Calculated properties

PBE run on rutile GeO₂(100) surface (P4₂/mnm), film thickness 4.5 Å finished: calculated direct band gap = 2.597 eV [measured: bulk GeO2 (rutile, P42/mnm): band gap = 4.68 eV (10 K, optical absorption)]